First-principles data

Q: What does r²SCAN give for ZrSiC2 (P3m1, #156) ((0001)-plane biaxial strain: +1.6%, cell clamped out of plane) (remark: without LO-TO splitting)?
A: The top zone-centre optical mode is 819 cm⁻¹.

Q: What does SevenNet-0 (machine-learned potential) give for SnPdAg2 (Pm, #6) (remark: without LO-TO splitting)?
A: The top zone-centre optical mode is 151 cm⁻¹.

Task: estimate the PBEsol result for SnZrMg4O8 (F-43m, #216) (remark: without LO-TO splitting).
Answer: top zone-centre optical mode 760 cm⁻¹

Task: estimate the PBE result for AlAsO4 (I-4, #82) (remark: without LO-TO splitting).
Answer: top zone-centre optical mode 929 cm⁻¹

Task: estimate the PBE+D3(BJ) result for ordered BiSbS1.5Se1.5 (R3m, #160) (remark: without LO-TO splitting).
Answer: top zone-centre optical mode 258 cm⁻¹

Q: What does r²SCAN give for AuCu3-type Sn3La (uniaxially strained by +2.25% along [001], zero transverse strain) (remark: without LO-TO splitting)?
A: The top zone-centre optical mode is 136 cm⁻¹.

Task: estimate the PBEsol result for a freestanding sheet of AlSb (in-plane uniaxial ε = -1.5%, ⊥ shortest lattice translation) (remark: without LO-TO splitting).
Answer: top zone-centre optical mode 306 cm⁻¹

Task: estimate the SevenNet-l3i5 (machine-learned potential) result for Si2P2O (Cmc21) (remark: without LO-TO splitting).
Answer: top zone-centre optical mode 765 cm⁻¹

Task: estimate the MACE-MPA-0 (machine-learned potential) result for TiSnYb2O6 (P4/mmm, #123) (remark: without LO-TO splitting).
Answer: top zone-centre optical mode 794 cm⁻¹

Task: estimate the SevenNet-0 (machine-learned potential) result for InScSi2O7 (C2, #5) (remark: without LO-TO splitting).
Answer: top zone-centre optical mode 1106 cm⁻¹

Task: estimate the PBEsol result for Y2SSe2 (P-6m2, #187) ((0001)-plane biaxial strain: +2%, cell clamped out of plane) (remark: without LO-TO splitting).
Answer: top zone-centre optical mode 343 cm⁻¹

Q: What does PET-OMat-S (machine-learned potential) give for Fe6CoPt (P4/mmm) (remark: without LO-TO splitting)?
A: The top zone-centre optical mode is 278 cm⁻¹.

Task: estimate the SevenNet-l3i5 (machine-learned potential) result for CrAgTe2 (R3m, #160) (remark: without LO-TO splitting).
Answer: top zone-centre optical mode 197 cm⁻¹

Task: estimate the PBEsol result for BiInSr (P63/mmc, #194) (remark: without LO-TO splitting).
Answer: top zone-centre optical mode 139 cm⁻¹

Q: What does PET-OMat-S (machine-learned potential) give for Sn2Ni3PdSi2 (Pm, #6) (remark: without LO-TO splitting)?
A: The top zone-centre optical mode is 351 cm⁻¹.

Q: What does PBEsol give for ilmenite-type NbLiO3 ((0001) plane strained biaxially by +1.2%) (remark: without LO-TO splitting)?
A: The top zone-centre optical mode is 763 cm⁻¹.
Experiment gives unstrained NbLiO3 (R-3) a highest zone-centre phonon of 738 cm⁻¹ (powder, Raman scattering).

Task: estimate the GFN1-xTB (tight binding) result for ordered Ge0.625Si0.375 (P3m1, #156) (under uniaxial strain of -1.2% in the [0001] direction) (remark: without LO-TO splitting).
Answer: top zone-centre optical mode 432 cm⁻¹

Task: estimate the PBE result for KH (Fm-3m) (remark: without LO-TO splitting).
Answer: top zone-centre optical mode 438 cm⁻¹

Task: estimate the LDA result for Sb2Te3 (R-3m) (remark: without LO-TO splitting).
Answer: top zone-centre optical mode 168 cm⁻¹
Experimentally, it has a highest zone-centre phonon of 165.3 cm⁻¹ (rhombohedral layered tetradymite type, single crystal, 300 K, Raman spectroscopy).

Q: What does PET-OMat-S (machine-learned potential) give for GaAuScY (F-43m, #216) (remark: without LO-TO splitting)?
A: The top zone-centre optical mode is 167 cm⁻¹.

Task: estimate the PBEsol result for Cu2Ni (Fm-3m, #225) (remark: doubtful: differences from other cells or methods may come from unequal k-meshes, smearings or other settings; without LO-TO splitting).
Answer: top zone-centre optical mode 274 cm⁻¹

Q: What does revPBE give for SnCdSSe (Pmm2) (remark: without LO-TO splitting)?
A: The top zone-centre optical mode is 202 cm⁻¹.

Task: estimate the PET-OMAD-S (machine-learned potential) result for Pt2Mg (Fd-3m, #227) (remark: without LO-TO splitting).
Answer: top zone-centre optical mode 277 cm⁻¹

Q: What does Tersoff (force field) give for wurtzite Si0.5Ge0.5 (under uniaxial strain of -1.2% in the [11-20] direction) (remark: without LO-TO splitting)?
A: The top zone-centre optical mode is 455 cm⁻¹.
As measured, Si0.5Ge0.5 (diamond-type random alloy, Fd-3m) has a highest zone-centre phonon of 490 cm⁻¹ (film, 300 K, Raman scattering).

Task: estimate the PBE result for SnTiCa2O6 (P4/mmm, #123) (at the lattice parameters of Pb2TiSnO6) (remark: without LO-TO splitting).
Answer: top zone-centre optical mode 718 cm⁻¹

Q: What does MACE-MPA-0 (machine-learned potential) give for ordered W0.5Mo0.5O3 (P4cc, #103) ((001) plane strained biaxially by -0.8%) (remark: without LO-TO splitting)?
A: The top zone-centre optical mode is 997 cm⁻¹.

Q: What does PET-OMat-S+D3(BJ) (machine-learned potential) give for Y2In3N5 (R-3m) (remark: without LO-TO splitting)?
A: The top zone-centre optical mode is 565 cm⁻¹.

Task: estimate the PBEsol result for zinc-blende Sn0.5Ge0.5 (at 1 GPa) (remark: without LO-TO splitting).
Answer: top zone-centre optical mode 235 cm⁻¹

Task: estimate the LDA result for ordered CsSnCl1.5Br1.5 (Cm, #8) (remark: without LO-TO splitting).
Answer: top zone-centre optical mode 212 cm⁻¹

Task: estimate the PBEsol result for TlAu2Y (Fm-3m, #225) (remark: without LO-TO splitting).
Answer: top zone-centre optical mode 132 cm⁻¹

Q: What does LDA give for ordered AlAs0.5Sb0.5 (P3m1, #156) (under uniaxial strain of +1% in the [1-100] direction) (remark: without LO-TO splitting)?
A: The top zone-centre optical mode is 365 cm⁻¹.

Q: What does PBEsol give for rock-salt HfC (remark: without LO-TO splitting)?
A: The top zone-centre optical mode is 451 cm⁻¹.